U (Cmcm): calculated and measured properties

### Volume
| source | value | notes |
|---|---|---|
| BEEF-vdW | 20.21 Å³/atom | calculated |
| HSE06 | 19.21 Å³/atom | calculated |
| PBEsol+SOC | 19.28 Å³/atom | calculated |
| r2SCAN | 19.6 Å³/atom | calculated |
| MACE-MPA-0 (machine-learned potential) | 19.55 Å³/atom | calculated |
| PBEsol | 19.06 Å³/atom | calculated |
| SCAN | 18.67 Å³/atom | calculated |
| lab | 20.75 Å³/atom | diffraction |
| lab | 20.58 Å³/atom | diffraction |

### Young's modulus
| source | value | notes |
|---|---|---|
| MACE-MPA-0 (machine-learned potential) | 218.8 GPa | calculated |
| PBEsol | 305.6 GPa | calculated |
| PBEsol+SOC | 303 GPa | calculated |
| r2SCAN | 292 GPa | calculated |
| BEEF-vdW | 254.3 GPa | calculated |
| lab | 203 GPa | α |
| lab | 207 GPa | 298 K, wrought, annealed |

### Cohesive energy
| source | value | notes |
|---|---|---|
| r2SCAN | 5.46 eV/atom | calculated |
| lab | 533 kJ/mol, or 5.52 eV per atom | sublimation enthalpy to atoms |
| lab | 525 kJ/mol, or 5.44 eV per atom | heat of sublimation |
| lab | 536 kJ/mol, or 5.56 eV per atom | atomisation enthalpy |

### Shear modulus
| source | value | notes |
|---|---|---|
| PBEsol+SOC | 127 GPa | calculated |
| MACE-MPA-0 (machine-learned potential) | 81.33 GPa | calculated |
| r2SCAN | 122 GPa | calculated |
| PBEsol | 127.2 GPa | calculated |
| BEEF-vdW | 108 GPa | calculated |
| lab | 70.61 GPa | A20 |

### Band gap
| source | value | notes |
|---|---|---|
| r2SCAN | 0.00 eV | calculated |
| BEEF-vdW | 0.00 eV | calculated |
| SCAN | 0.00 eV | calculated |
| PBEsol+SOC | 0.00 eV | calculated |
| PBEsol | 0.00 eV | calculated |
| HSE06 | 0.00 eV | calculated |
| lab | 0 eV | orthorhombic, a metal, no gap |

### Transverse speed of sound
| source | value | notes |
|---|---|---|
| MACE-MPA-0 (machine-learned potential) | 2.006 km/s | calculated |
| PBEsol | 2.476 km/s | calculated |
| PBEsol+SOC | 2.489 km/s | calculated |
| BEEF-vdW | 2.349 km/s | calculated |
| r2SCAN | 2.46 km/s | calculated |
| lab | 1940 m/s, or 1.94 km/s | α |
| lab | 1.98 km/s | 293 K |
| lab | 1.93 km/s | - |